DFT results

Fe-Pd compound Fe2Pd (space group Fd-3m, #227), (211) surface plane
functional: r²SCAN
work function: 4.3 eV

double perovskite Ba2ZnMoO6
functional: DD-RSH-CAM with spin-orbit coupling
calculated bandgap: 4.5 eV

thallium platinum tin sulfide (Tl2Pt3SnS6) (space group P-3m1, #164)
functional: HSE06
calculated bandgap: 1.8 eV

sodium tantalum nitride (NaTa3N5) (space group Cmcm, #63), (110) surface plane
functional: r²SCAN
work function: 2.1 eV

potassium cobalt oxide (K6Co2O7) (space group P21/c, #14)
functional: r2SCAN+U
magnetic moment: 0.0 μB per atom

BaSrMgAs2 (space group Cmc21)
functional: r2SCAN+rVV10
K_0: 41 GPa

magnesium aluminum sulfide (Mg2Al2S5) (space group P-3m1, #164)
functional: Boltzmann equation in r2SCAN+rVV10
wave-like tunneling fraction of the lattice thermal conductivity at 300 K from the Boltzmann transport equation with r2SCAN: 1.69 %
κ_ph anisotropy ratio (max/min, 300 K, r2SCAN-BTE): 10.52
lattice thermal conductivity along the least conductive direction at 300 K (BTE, r2SCAN): 1.46 W/(m·K)
average phonon broadening relative to mode frequency at 300 K from the BTE with the r2SCAN functional: 1.25 %
average lattice thermal conductivity at 300 K (r2SCAN, dispersion-corrected for layered and chain structures): 10.74 W/(m·K)

N1 Nd3 Se3 (space group Pnma, #62)
functional: r2SCAN+rVV10
remark: 4f moments left out
magnetic moment: 0.0 μB per atom

L21 Co2MnGa
functional: r2SCAN+DMFT at 600 K with a fixed double counting
sensitivity of the electrical resistivity to a factor-of-ten decrease in the assumed scattering rate: 12 %
paramagnetic-state electron thermal conductivity at 600 K from dynamical mean-field theory: 7.8 W/(m·K)

scandium bismuth telluride (Sc4Bi3Te) (space group Cmmm, #65)
functional: r²SCAN
ρ_calc: 7.26 g/cc
energy relative to the most stable decomposition products: 17 meV atom⁻¹
cohesive energy (E_coh): 4.12 eV per atom
Fermi-level density of states: 0.32 per eV per atom

Ti2W2C3 (space group C2/m), (101) surface
functional: r²SCAN
work function: 4.1 eV

silver indium gallium sulfide (Ag2InGaS4) (space group I-4, #82)
functional: r²SCAN
κ_L along the highest-κ direction at 300 K (r2SCAN, BTE): 0.86 W/(m·K)

thallium silver cadmium telluride (TlAgCdTe3) (space group Cm, #8)
functional: HSE06
calculated minimum direct band gap: 0.24 eV
calculated band gap including spin-orbit coupling: 0.00 eV

Ge1 Te3 Zr1 (space group Pnma, #62)
functional: HSE06+D3
calculated minimum direct band gap: 0.38 eV
ρ_calc: 6.11 g/cc
energy relative to the most stable decomposition products: 86 meV atom⁻¹

TiVB2 (space group Amm2)
functional: r²SCAN
magnetic moment: 0.0 μB per atom

pyroxene-type BiGaO3
functional: r2SCANh
formation enthalpy: -1.7 eV per atom

indium aluminum nitride (InAl2N3) (space group Cmc21, #36)
functional: r²SCAN
high-frequency dielectric constant ε_∞ (r2SCAN): 5.06

α-Y2Si2O7
functional: r²SCAN
shear modulus μ: 56 GPa
Young's modulus: 148 GPa
observed: Y2Si2O7 (C2/m): shear modulus 65 GPa; Y2Si2O7 (beta (type C), C2/m): Young's modulus 188 GPa (ceramic, 300 K, nanoindentation)

Ti3ZnN (space group Cmcm)
functional: r2SCAN+rVV10
principal plasma energy ratio ħω_p,mid/ħω_p,max: 0.63
α_sol (flat surface): 46 %
light transmittance τ_v of a layer of thickness 10 nm under daylight illumination: 26 %
localized surface plasmon resonance quality factor −ε_1/ε_2 at 633 nm: 0.00
reflectance at 633 nm: 55 %
reflectivity difference ΔR between polarisations at λ = 633 nm: 5 points

mercury zinc sulfide (Hg2ZnS3) (space group Cmc21, #36)
functional: HSE06
magnetic moment: 0.0 μB per atom

strontium gallium phosphide (SrGaP) (space group Pnma, #62)
functional: r²SCAN
magnetic moment: 0.0 μB per atom

F5 Na1 O1 Rb2 V1 (space group I4mm, #107)
functional: r2SCAN+U
volume: 15 A^3/atom

Ca1 Se1 Te1 Zn1 (space group P3m1, #156)
functional: r2SCAN+rVV10
calculated minimum direct band gap: 2.21 eV

Li-Sc-Rh compound LiSc3Rh4 (space group R-3m, #166), (12-38) surface plane
functional: r²SCAN
work function: 3.6 eV

wurtzite InAs (space group P63mc)
functional: HSE06+D3
calculated bandgap: 0.7 eV
observed: InAs (wurtzite, P63mc): band gap 0.48 eV (nanostructure, 10 K, polarized photocurrent spectroscopy)

Li-Mg compound Li6Mg (space group R-3, #148), (02-21) surface plane
functional: r²SCAN
γ_surf: 0.6 J m-2

copper magnesium aluminum selenide (CuMg2AlSe4) (space group I-42m, #121)
functional: r2SCAN+rVV10
κ_L along the highest-κ direction at 300 K (r2SCAN, BTE): 6.01 W/(m·K)
increase in lattice thermal conductivity on isotopic purification at 300 K (dispersion-corrected r2SCAN): 2.0 %

Ca2 Ge7 O16 (space group P-4b2, #117)
functional: HSE06
magnetic moment: 0.0 μB per atom

indium gallium nitride (InGa3N4) (space group Pmn21, #31), (120) surface plane
functional: r²SCAN
γ_surf: 1.8 J m-2

AgTaWO6 (space group Ima2), (011) surface
functional: r2SCAN+rVV10
remark: perhaps lowered by a distortion
γ_surf: 1.0 J m-2

Ruddlesden–Popper Sr3Ti2O7, temperature: 300
functional: HSE06
c-axis lattice thermal conductivity at 300 K from the Boltzmann transport equation with HSE06: 2.62 W/(m·K)

Br1 Se1 Zr1 (space group Pmmn, #59)
functional: rev-vdW-DF2
formation enthalpy: -1.4 eV per atom